Benchmark for face-centered cubic Th

Debye temperature: calculated: r²SCAN, from the elastic constants 189 K; r2SCAN meta-GGA 192 K | experiment: 165 K (α, A1); 163 K (0 K, from elastic constants)
Longitudinal speed of sound: calculated: r2SCAN meta-GGA 3.04 km/s; r²SCAN, from the elastic constants 3.05 km/s | experiment: 2850 m/s, or 2.85 km/s (fcc); 2.828 km/s (298 K, quasi-isotropic)
Thermal expansion at 300 K: calculated: r²SCAN, quasi-harmonic to first order 12 10⁻⁶/K; r2SCAN meta-GGA 12.5 10⁻⁶/K | experiment: 12.5 10⁻⁶/K (α (fcc)); 11 10⁻⁶/K (fcc, 273 to 373 K)
Band gap: calculated: TPSS 0.00 eV; r²SCAN+D4 0.00 eV; r²SCAN+rVV10 0.00 eV; DFT-LDA 0.00 eV; DFT (PBE) 0.00 eV; DFT (PBEsol) 0.00 eV; r2SCAN meta-GGA 0.00 eV; optB88-vdW 0.00 eV; WC 0.00 eV; r²SCAN+SOC 0.00 eV | experiment: 0 eV (a metal, no gap)
C11: calculated: PET-MAD-S 1.6 (machine-learned potential) 48.62 GPa; r2SCAN meta-GGA 87.9 GPa | experiment: 75.3 GPa (α, fcc, single crystal, 300 K, adiabatic); 75.5 GPa (fcc, single crystal, 298 K); 77.02 GPa (α, fcc, single crystal, 300 K); 77 GPa (single crystal, 298 K)
C12: calculated: PET-MAD-S 1.6 (machine-learned potential) 77.59 GPa; r2SCAN meta-GGA 38.8 GPa | experiment: 48.9 GPa (single crystal, 300 K, ultrasonic resonance and pulse-echo); 50.9 GPa (single crystal, 298 K); 50.52 GPa (α, fcc, single crystal, 160 K); 50.69 GPa (α, fcc, single crystal, 240 K)